DFT results

Calculations on andradite (Ca3Fe2Si3O12) with rVV10 yield a V/N of 11 Å3/atom. Measurements on it find a volume of 10.95 Å³/atom (200 K, diffraction).